Simulation summary

LuTi5Al3 (space group P-6m2) by r²SCAN (remark: the magnetic order is undecided) -> largest atomic magnetic moment 0.97 Bohr magnetons, net magnetization 0.20 T, magnitude of the spin polarization at the Fermi level 7 %
V7O8 (space group I-42m) by r2SCAN+U (remark: the magnetic order is undecided) -> largest atomic magnetic moment 2.05 Bohr magnetons, net magnetization 0.00 T, magnitude of the spin polarization at the Fermi level 0.0 %, E(lowest non-FM order) − E(FM) -227.4 meV per magnetic atom
MgTiTeCl3 (space group P3m1) by r2SCAN+U+rVV10 (remark: the magnetic order is undecided) -> largest atomic magnetic moment 0.93 Bohr magnetons, net magnetization 0.08 T, E(lowest non-FM order) − E(FM) 0.0 meV per magnetic atom
Li2NiMoO4 (space group P-1) by r2SCAN+U -> largest atomic magnetic moment 1.66 Bohr magnetons, net magnetization 0.00 T, E(lowest non-FM order) − E(FM) -56 meV per magnetic atom
PtSnF6 (space group R-3) by r²SCAN -> largest atomic magnetic moment 1.37 Bohr magnetons, net magnetization 0.00 T, E(lowest non-FM order) − E(FM) -8 meV per magnetic atom
Ba2BiUO6 (space group R-3) by r²SCAN -> largest atomic magnetic moment 0.90 Bohr magnetons, net magnetization 0.00 T, E(lowest non-FM order) − E(FM) -2 meV per magnetic atom
CuRhO(PO4) (space group C2/c) by r2SCANh -> largest atomic magnetic moment 0.72 Bohr magnetons, net magnetization 0.00 T, E(lowest non-FM order) − E(FM) -7 meV per magnetic atom
K3Fe2Cl9 (space group R3m) by r2SCAN+U+rVV10 -> largest atomic magnetic moment 3.99 Bohr magnetons, net magnetization 0.00 T, E(lowest non-FM order) − E(FM) -9 meV per magnetic atom
AgCo2F6 (space group C2/m) by r2SCAN+U -> largest atomic magnetic moment 2.69 Bohr magnetons, net magnetization 0.00 T, E(lowest non-FM order) − E(FM) -5 meV per magnetic atom
δ-LiV2O5 (space group Cmcm) by r²SCAN -> largest atomic magnetic moment 0.35 Bohr magnetons, net magnetization 0.00 T, E(lowest non-FM order) − E(FM) -12 meV per magnetic atom
Sr3Cu5O10 (space group P-1) by r²SCAN -> largest atomic magnetic moment 0.53 Bohr magnetons, net magnetization 0.00 T, magnitude of the spin polarization at the Fermi level 0.0 %, E(lowest non-FM order) − E(FM) -7 meV per magnetic atom
PbFe2F6 (space group C2/c) by r2SCAN+U -> largest atomic magnetic moment 3.44 Bohr magnetons, net magnetization 0.72 T, E(lowest non-FM order) − E(FM) 1 meV per magnetic atom
CoMnF8 (space group P-1) by r2SCAN+U -> largest atomic magnetic moment 2.40 Bohr magnetons, net magnetization 0.59 T, E(lowest non-FM order) − E(FM) 1 meV per magnetic atom
CoTcF6 (space group R-3) by r²SCAN -> largest atomic magnetic moment 2.59 Bohr magnetons, net magnetization 0.00 T, E(lowest non-FM order) − E(FM) -40.1 meV per magnetic atom
CuNiF6 (space group P21/c) by r2SCAN+U -> largest atomic magnetic moment 1.17 Bohr magnetons, net magnetization 0.13 T, E(lowest non-FM order) − E(FM) -66 meV per magnetic atom
YCo (space group P63/mmc) by r²SCAN -> largest atomic magnetic moment 1.62 Bohr magnetons, net magnetization 0.00 T, magnitude of the spin polarization at the Fermi level 0.0 %, E(lowest non-FM order) − E(FM) -23 meV per magnetic atom; vs measured: YCo (amorphous): saturation moment per atom = 0.3 μB (film, 4.2 K)
ferric oxide (Fe2O3) (space group C2/c) by r2SCAN+U -> largest atomic magnetic moment 3.88 Bohr magnetons, net magnetization 0.00 T, E(lowest non-FM order) − E(FM) -221 meV per magnetic atom; vs measured: Fe2O3 (maghemite (γ)): saturation magnetisation = 0.528 T; Fe2O3 (α, corundum, R-3c): ordered moment = 5 μB (for Fe, approximate, neutron diffraction)
Mn2NiAl (space group Pmma) by GGA-PBE -> largest atomic magnetic moment 2.60 Bohr magnetons, net magnetization 0.00 T, magnitude of the spin polarization at the Fermi level 0.0 %
Mn5NiRhPd (space group P4/mmm) by r²SCAN -> largest atomic magnetic moment 3.99 Bohr magnetons, net magnetization 1.40 T, magnitude of the spin polarization at the Fermi level 9 %, E(lowest non-FM order) − E(FM) -74 meV per magnetic atom
FeZnGe (space group P4/nmm) by r2SCAN+rVV10 -> largest atomic magnetic moment 2.59 Bohr magnetons, net magnetization 0.64 T, magnitude of the spin polarization at the Fermi level 6 %, E(lowest non-FM order) − E(FM) 29.3 meV per magnetic atom
Rb2NiBr5 (space group P4/mmm) by r2SCAN+rVV10 -> largest atomic magnetic moment 0.79 Bohr magnetons, net magnetization 0.00 T, E(lowest non-FM order) − E(FM) -128 meV per magnetic atom
Sr2Co2O5 (space group Pmmm) by r²SCAN -> largest atomic magnetic moment 2.56 Bohr magnetons, net magnetization 0.00 T; vs measured: SrCoO2.5 (Ima2): ordered moment = 3.12 μB (for Co, give or take 0.13, the larger of two, on the octahedral site, at 10 K, by neutron diffraction, on a powder)
orthorhombic diiron phosphide by r²SCAN -> largest atomic magnetic moment 2.72 Bohr magnetons, net magnetization 1.07 T, magnitude of the spin polarization at the Fermi level 50 %, E(lowest non-FM order) − E(FM) 125 meV per magnetic atom; vs measured: Fe2P (P-62m): ordered moment = 0.92 μB (single crystal, for Fe, 77 K, polarized neutron diffraction at liquid-nitrogen temperature); Fe2P (hexagonal Fe2P type, P-62m): saturation moment per atom = 0.9567 μB (magnetisation)
NaTiSi2O6 (space group C2/c) by r²SCAN (remark: the magnetic order is undecided) -> largest atomic magnetic moment 0.69 Bohr magnetons, net magnetization 0.11 T, E(lowest non-FM order) − E(FM) 0.0 meV per magnetic atom